formula  space group  case  method  remark  theoretical band gap E<sub>g</sub> [eV]  experiment
Cd<sub>2</sub>SiS<sub>4</sub>  I-42m  [100] axis strained by +3%, remaining dimensions unchanged  r²SCAN  -  2.4  -
Ag<sub>2</sub>BeGeTe<sub>3</sub>Se  P1  (001) biaxial strain, ε = +1.5%  HSE  -  1.2  -
CoYH<sub>6</sub>  R-3m  -  TPSS  -  1.5  -
Ag<sub>4</sub>S<sub>3</sub>O<sub>3</sub>  P1  +2% biaxial strain in (100), no Poisson relaxation  r²SCANh  doubtful  0.8  -
InScN<sub>2</sub>  P4/nmm  (001) biaxial strain, ε = -0.75%  GGA-PBEsol  -  0.3  -
AlAg<sub>2</sub>Co<sub>3</sub>  C2/m  -  PBEsol+SOC  -  0.0  -
GaAl<sub>3</sub>CdZnO<sub>8</sub>  P-1  -  r²SCAN+D3(BJ)  -  2.9  -
rhombohedral BN  -  external pressure of 4.5 GPa  DD-r²SCANH  -  6.1  BN (3-layer polytype, R3m) at ambient pressure: optical gap = 5.95 eV (8 K, micro-photoluminescence)
HgZnSeTe  P3m1  (001) biaxial strain, ε = -1.5%  B1WC  -  0.4  -
CaGe<sub>2</sub>Zn<sub>2</sub>  I4/mmm  -  r²SCAN+SOC  -  0.0  -
2H delafossite AlAgO<sub>2</sub>  -  uniaxial strain ε = +2% along [0001]  HSE  -  2.7  unstrained AlAgO2 (β, cristobalite type): band gap = 2.83 eV
MgZnO2  P4/nmm  4 + 4 superlattice  LDA  -  1.7  Mg0.5Zn0.5O (alloy): band gap = 4.5 eV (film, metastable solid solution)
alpha-PbO  P4/nmm  -1.5% uniaxial strain along [001]  DD-PBE0  -  1.9  unstrained PbO (α-PbO litharge, tetragonal, P4/nmm): band gap = 1.92 eV
CuK<sub>2</sub>RbSe<sub>2</sub>  I4/mmm  -  B3LYP  -  3.0  -
Cu<sub>2</sub>PbSTeSe  P2<sub>1</sub>  -  TASK  -  0.0  -
Cd<sub>3</sub>ZnSTe<sub>3</sub>  P3m1  -  HSE  -  0.9  -
tetradymite (Bi2Te2S)  R-3m  -  M06-HF  -  5.2  band gap = 0.22 eV (polycrystal, from the Seebeck coefficient against temperature)
YLaMg<sub>4</sub>  F-43m  (110) biaxial strain, ε = -1.5%  HSE  -  0.0  -
SnCdLi<sub>2</sub>Te<sub>3</sub>Se  Cm  -  GGA-PBEsol  -  0.7  -
CuAgBaSi  R3m  -  HISS+SOC  -  0.0  -
GaZn<sub>2</sub>NaO<sub>4</sub>  I-42m  -  r²SCANh+SOC  -  3.0  -
Al<sub>2</sub>In<sub>3</sub>NSb<sub>4</sub>  Imm2  -  HSE  -  0.0  -
SiP  R3m  -  PBEsol+D3(BJ)  doubtful: the gap is so narrow that the bands may be crossed or inverted  0.0  SiP (Cmc21): band gap = 1.71 eV
LuCuO2  P63/mmc  -0.5% biaxial strain in the (10-10) plane  HSE  -  4.0  -